First-principles data

Compound	Space group	System	Theory	Remark	Result	experimental value
cesium tetrabromogallate	Pnma	neutral Br vacancy (V_Br) (site 1 of 3), simulation box of 24 atoms	DD-RSH-CAM	doubtful	theoretical maximum gap around the Fermi energy 3.328 eV	-
chalcopyrite silver indium sulfide	I-42d	Si substitutional on Ag (Si_Ag), substitution level 1/10	LDA	-	theoretical maximum gap around the Fermi energy 0.591 eV; theoretical energy separation between the highest filled and lowest empty states 0.000 eV	undoped AgInS2 (chalcopyrite, I-42d): band gap = 1.9 eV
CsMg4As3	P4/mmm	neutral As vacancy (V_As) (8-fold site), simulation box of 32 atoms	DD-PBE0	doubtful	theoretical maximum gap around the Fermi energy 0.722 eV; total spin magnetic moment of the cell 0.500 Bohr magnetons; max. atomic spin moment ms 0.007 Bohr magnetons	-
ordered PbS0.25Se0.25Te0.5	P2/m	-	M08-HX	-	theoretical maximum gap around the Fermi energy 3.286 eV; theoretical energy separation between the highest filled and lowest empty states 3.286 eV	-
NaC2O2	P2_1/c	neutral O vacancy (V_O) (3-fold site), simulation box of 40 atoms	HISS	-	theoretical maximum gap around the Fermi energy 4.209 eV; theoretical energy separation between the highest filled and lowest empty states 4.209 eV	-
Ge2TeS2	Cc	In substitutional on Ge (In_Ge) (4-fold site), substitution level 1/12	HSE06	-	theoretical maximum gap around the Fermi energy 1.762 eV; theoretical energy separation between the highest filled and lowest empty states 0.000 eV	-
hafnium tetraiodide	P-1	neutral Hf vacancy (V_Hf), simulation box of 30 atoms	r2SCAN+D3(BJ)	-	theoretical maximum gap around the Fermi energy 0.668 eV; theoretical energy separation between the highest filled and lowest empty states 0.668 eV	-
kagome-staircase nickel orthovanadate	-	F substitutional on O (F_O) (site 2 of 3), substitution level 1/16	HSE06	doubtful	theoretical maximum gap around the Fermi energy 2.677 eV; theoretical energy separation between the highest filled and lowest empty states 2.677 eV; total spin magnetic moment of the cell 11 Bohr magnetons; max. atomic spin moment ms 1.705 Bohr magnetons	undoped Ni3V2O8 (Kagome staircase, commensurate antiferromagnetic state, Cmce): band gap = 2.35 eV (single crystal, 1.6 K, optical absorption)
ordered GaSe0.375S0.625	P1	neutral S vacancy (V_S) (site 2 of 5), simulation box of 32 atoms	r2SCANh	-	theoretical maximum gap around the Fermi energy 1.046 eV; theoretical energy separation between the highest filled and lowest empty states 1.046 eV	-
Zr3PbO8	I-42m	neutral O vacancy (V_O) (3-fold site), simulation box of 24 atoms	r2SCAN	-	theoretical maximum gap around the Fermi energy 1.424 eV; theoretical energy separation between the highest filled and lowest empty states 1.424 eV	-
Ruddlesden–Popper Sr3Ti2O7	I4/mmm	Mo substitutional on Sr (Mo_Sr) (12-fold site), substitution level 1/12	HSE06	-	theoretical maximum gap around the Fermi energy 2.135 eV; theoretical energy separation between the highest filled and lowest empty states 1.070 eV; total spin magnetic moment of the cell 4 Bohr magnetons; max. atomic spin moment ms 2.781 Bohr magnetons	undoped Sr3Ti2O7 (I4/mmm): band gap = 3.14 eV (powder, UV-visible diffuse reflectance)
ordered K1.5Na0.5AgAs	Pm	-	HSE06	-	theoretical maximum gap around the Fermi energy 1.425 eV; theoretical energy separation between the highest filled and lowest empty states 1.425 eV	-
KTaO3	Pm-3m	Ga substituting for Ta, 1 in 8	HSE06	doubtful: the moment doesn't fit the electron count, so bands are partly filled on this k-mesh	theoretical maximum gap around the Fermi energy 2.998 eV; theoretical energy separation between the highest filled and lowest empty states 0.000 eV; total spin magnetic moment of the cell 0.500 Bohr magnetons; max. atomic spin moment ms 0.080 Bohr magnetons	undoped KTaO3 (cubic perovskite, Pm-3m): band gap = 3.62 eV (286 K, second of two analyses of same data, Faraday effect)
gold(III) phosphate	C2/c	Sn substitutional on Au (Sn_Au), substitution level 1/6	HISS	-	theoretical maximum gap around the Fermi energy 3.254 eV; theoretical energy separation between the highest filled and lowest empty states 3.254 eV; total spin magnetic moment of the cell 1 Bohr magnetons; max. atomic spin moment ms 0.584 Bohr magnetons	-
copper(I) tetracyanoborate	P-43m	Ta substitutional on Cu (Ta_Cu), substitution level 1/4	GW (G0W0@r2SCAN)	doubtful	theoretical maximum gap around the Fermi energy 1.900 eV	-
BaSi4O9	P-6c2	Se substitutional on O (Se_O) (3-fold site), substitution level 1/18	PBEsol+D3(BJ)	-	theoretical maximum gap around the Fermi energy 3.395 eV; theoretical energy separation between the highest filled and lowest empty states 3.395 eV	-
CdNiC2O6	R-3	Li substitutional on Ni (Li_Ni), substitution level 1/7	HSE06	doubtful: the k-mesh, or the interpolation on it, may be too coarse	theoretical maximum gap around the Fermi energy 4.779 eV	-
Sr4N2BrI	R-3m	neutral Sr vacancy (site 1 of 2), 32-atom cell	HSE06	-	theoretical maximum gap around the Fermi energy 1.297 eV; theoretical energy separation between the highest filled and lowest empty states 0.099 eV; total spin magnetic moment of the cell 2 Bohr magnetons; max. atomic spin moment ms 0.632 Bohr magnetons	-
Cd5HgSe5Te	Cm	Sb substitutional on Cd (Sb_Cd) (site 5 of 5), substitution level 1/15	LDA	-	theoretical maximum gap around the Fermi energy 0.416 eV; theoretical energy separation between the highest filled and lowest empty states 0.000 eV	-
CdI2-type nickel dioxide	-	-	LDA	-	theoretical maximum gap around the Fermi energy 0.672 eV; theoretical energy separation between the highest filled and lowest empty states 0.672 eV	-
In3GaAl3N7	Cm	-	DD-RSH-CAM	-	theoretical maximum gap around the Fermi energy 2.415 eV; theoretical energy separation between the highest filled and lowest empty states 2.415 eV	-
SbTe	P-3m1	Mn substituting for Sb (site 1 of 3), 1 in 18	B1WC	doubtful: the moment doesn't fit the electron count, so bands are partly filled on this k-mesh	theoretical maximum gap around the Fermi energy 0.219 eV; theoretical energy separation between the highest filled and lowest empty states 0.000 eV; total spin magnetic moment of the cell 4.5 Bohr magnetons; max. atomic spin moment ms 4.371 Bohr magnetons	-
Sc3AlO6	C2/m	neutral O vacancy (V_O) (3-fold site), simulation box of 40 atoms	vdW-DF2	-	theoretical maximum gap around the Fermi energy 2.652 eV; theoretical energy separation between the highest filled and lowest empty states 0.631 eV	-
SnGe6Se3Te4	Cm	neutral Ge vacancy (site 4 of 6), 42-atom cell	HSE06	-	theoretical maximum gap around the Fermi energy 0.365 eV; theoretical energy separation between the highest filled and lowest empty states 0.000 eV	-